Calculated properties

When the (013) surface of TcNi2 (Immm) (no spin) is calculated with r²SCAN, the work function φ is 5.1 eV.
When a (102) slab of tetragonal CaCo2P2 (I4/mmm) is calculated with r²SCAN, the work function φ is 4.1 eV.
When a (112) slab of orthorhombic Ca2Si3Zn2 (Cmcm) is calculated with r²SCAN, the work function φ is 3.6 eV.
We ran r²SCAN on a (201) slab of orthorhombic BaRhSn4 (Pmma) and found that its work function φ is 3.8 eV.
We ran r²SCAN on a (121) slab of tetragonal AlFe4 (I4/m) and found that its work function φ is 4.7 eV.
We ran r²SCAN on a (100) slab of Ti2Ni-type CoHf2 (without spin polarization) and found that its work function φ is 3.6 eV.
When a (100) slab of monoclinic AgBiPd3 (P2_1/m) is calculated with r2SCAN+rVV10, the work function φ is 4.4 eV.
We ran r²SCAN on a (310) slab of cubic Mn2NiTe4 (Fd-3m) and found that its work function φ is 5.1 eV.
When a (001) slab of arsenopyrite-type RuSbTe (P2_1/c) is calculated with r2SCAN+rVV10, the work function φ is 4.9 eV.
We ran r²SCAN on the (20-1) surface of TaSb2 (C2/m) and found that its work function φ is 4.8 eV.
When the (112) surface of AcGe2 (I41/amd) is calculated with r²SCAN, the work function φ is 3.6 eV.
When a (210) slab of orthorhombic SbTaZr (Pnma) is calculated with r²SCAN, the work function φ is 4.1 eV.
When a (001) slab of tetragonal Al3Co2 (I4/mmm) is calculated with r²SCAN, the work function φ is 3.4 eV.
When a (332) slab of tetragonal AgMg4Zn (I422) is calculated with r²SCAN, the work function φ is 3.8 eV.
When a (01-15) slab of rhombohedral B2Fe7Sc3 (R-3m) is calculated with r²SCAN, the work function φ is 3.7 eV.
When a (10-11) slab of rhombohedral Co15Fe2La2 (R-3m) is calculated with r²SCAN, the work function φ is 3.3 eV.
When the (112) surface of Zr2NiGe2 (C2/m) (no spin) is calculated with r²SCAN, the work function φ is 4.4 eV.
We ran r²SCAN on a (101) slab of tetragonal Ni8U (I4/mmm) (without spin polarization) and found that its work function φ is 4.5 eV.
When a (110) slab of orthorhombic Al3La5Ni2 (Cmcm) (without spin polarization) is calculated with r²SCAN, the work function φ is 2.5 eV.
We ran r²SCAN on a (111) slab of tetragonal Al7Sr2Zn (P-4m2) and found that its work function φ is 3.8 eV.
We ran r²SCAN on a (20-1) slab of monoclinic Fe8In2Sn (C2/m) and found that its work function φ is 4.5 eV.
We ran r²SCAN on a (10-1) slab of monoclinic C6TaTi5 (C2/m) and found that its work function φ is 4.2 eV.
When a (321) slab of Cr3Si-type AlNb3 is calculated with r²SCAN, the work function φ is 3.8 eV.
We ran r²SCAN on the (10-10) surface of Ti3Ru4Si (R-3m) and found that its work function φ is 3.8 eV.
We ran r²SCAN on a (105) slab of tetragonal CuTi2 (I4/mmm) and found that its work function φ is 4.0 eV.
When a (110) slab of L21 Cu2ErIn is calculated with PBEsol, the work function φ is 3.7 eV.
When the (001) surface of KAuSn (C2/m) is calculated with r²SCAN, the work function φ is 1.9 eV.
We ran r²SCAN on a (31-1) slab of monoclinic CMoTa (C2/m) and found that its work function φ is 4.4 eV.
When a (10-10) slab of hexagonal Bi2MnSc6 (P-62m) (without spin polarization) is calculated with PBEsol, the work function φ is 3.3 eV.
We ran r²SCAN on a (110) slab of tetragonal La4Ni3O10 and found that its work function φ is 5.1 eV.
We ran r2SCAN+rVV10 on a (100) slab of tetragonal SbSc4Te3 (I4/mmm) and found that its work function φ is 3.3 eV.
When a (211) slab of A15 SiV3 (Pm-3n) is calculated with r²SCAN, the work function φ is 4.0 eV. Measurements on SiV3 (A15 (beta-tungsten structure), Pm-3n) find a work function of 4.4 eV ((001) face, previous measurement quoted).